First-principles data

BiSbTe3 (R3m, no. 160), ultrathin sheet, 2-layer-thick film by PBE+D3 => E_vac − E_VBM 4.85 eV
SrZn2N2 (1 1 0) surface (P2/m, no. 10), 5.1-Å-thick slab by PET-OMat-S (machine-learned potential) => E_surf 0.11 J m-2
Pt3S3TeSe2, ultrathin sheet by LDA+SOC => computed E_gap 1.11 eV
Zr3TiO8 (C222, no. 21) by MACE-MPA-0 (machine-learned potential) => V/N 14.2 Å3/atom
Zr6CN3 (R3, no. 146) by DFT-PBE (remark: doubtful) => DOS within ~0.4 eV of EF 0.548 states/eV per atom
MoTaS2Se2 (P-6m2, no. 187), neutral antisite selenium on the sulfur sublattice, supercell size: 24 atoms, reference: pure elements by PET-OMat-S (machine-learned potential) (remark: doubtful: it includes the strain energy of another functional's geometry) => ΔEf 0.50 eV
CaCl2 (1 1 1) surface (Fm-3m, no. 225), 3.8-Å-thick slab by SCAN => E_vac − E_VBM 7.70 eV
fluorite-type CoSi2, bismuth substitutional on silicon, site fraction 1/16 by revPBE (remark: doubtful: it includes the strain energy of another functional's geometry) => substitution energy 3.17 eV
ScCd3 (P63/mmc, no. 194), neutral antisite cadmium on the scandium sublattice, simulation box of 24 atoms by DFT-r2SCAN => average displacement of first-nearest-neighbor atoms away from the defect site -0.001 angstrom, max. displacement of host atoms 0.089 angstrom
Hf4SeS3Te4 (P3m1, no. 156), ultrathin sheet, 1 monolayer by PBE+D3(BJ) => formation enthalpy -1.09 eV/atom
LaYO3 (P-3m1, no. 164), chlorine substitutional on oxygen (next to 4 Y), site fraction 1/18 by MACE-MPA-0 (machine-learned potential) => substitution energy 3.50 eV
Hg2STe (R3m), In substituting for Hg (next to 1 S and 3 Te), 1 in 14 by SevenNet-l3i5 (machine-learned potential) => substitution energy -0.75 eV
LuInAl2O6 (R3) by HSE06@PBE => computed E_gap 4.78 eV
δ-GaSe (P63mc, no. 186), ultrathin sheet, 2-layer-thick film by DFT (LDA) => computed direct band gap 1.371 eV; vs lab value: GaSe (P63mc): band gap 3.5 eV (film, 1 layer, 77 K, scanning tunnelling spectroscopy)
Pb3ZrTi2O9 (P4mm, no. 99), gallium substitutional on lead (site 2 of 3), site fraction 1/6 by DFT-PBEsol => a 3.907 angstrom, lattice parameter c 12.99 angstrom, avg. dopant–NN distance (4 neighbors) 2.115 angstrom, ΔV/V (per-atom volumes) 0.644 %
wurtzite InN (11-20) surface, 3.6-Å-thick slab by DFT-PBE => average nearest-neighbor distance ⟨dNN⟩ 2.068 angstrom, film thickness (nucleus to nucleus) 1.827 angstrom, minimum atomic pair distance r_min 2.068 angstrom
GaAlN2 (11-20) surface (P3m1, no. 156), 4.7-Å-thick slab by DFT-PBEsol => E_vac − E_VBM 5.52 eV
BeGeAs2 (11-20) surface (R3m, no. 160), 3.8-Å-thick slab by PET-OMAD-S (machine-learned potential) => E_surf 0.70 J m-2
Hf2SSeTe2 (P3m1), Cl substituting for S, 1 in 4 by SevenNet-0 (machine-learned potential) (remark: doubtful: it includes the strain energy of another functional's geometry) => substitution energy -0.14 eV
ScBiSb2Se3Te3, lead substitutional on antimony (next to 2 Se and 4 Te) in a sheet, site fraction 1/4 by vdW-DF-cx (remark: doubtful) => electron work function 5.76 eV
Ti2N2O (1 1 0) surface (Cmc21, no. 36), 20.8-Å-thick slab by PBE+U (remark: doubtful: it includes the strain energy of another functional's geometry) => E_surf -0.06 J m-2
MgZn3S4 (11-20) surface (P3m1, no. 156), 3.8-Å-thick slab by HSE06@PBE => electron affinity 2.88 eV
KBr (Pm-3m), Se substituting for Br, 1 in 16 by DFT (LDA) => net magnetic moment of the simulation cell (spin only) 1 μB, largest local magnetic moment (spin contribution) 0.817 μB
ScCl3, sulfur substitutional on chlorine in a sheet, site fraction 1/24 by DFT-PBE => computed maximum gap around the Fermi energy 2.318 eV, computed energy separation between the highest filled and lowest empty states 0.905 eV